DFT results

DFT-PBEsol run on GaAlAs2 in P3m1, trigonal, (11-20)-oriented surface, 4.0 Å thick layer finished: electron affinity = 3.80 eV
rev-vdW-DF2 run on alpha-GeSe in Pnma, orthorhombic, free-standing 2D crystal, 3-layer finished: electron affinity = 3.82 eV; vs lab value: GeSe (Pnma): electron affinity 4.27 eV (ionisation energy less the band gap)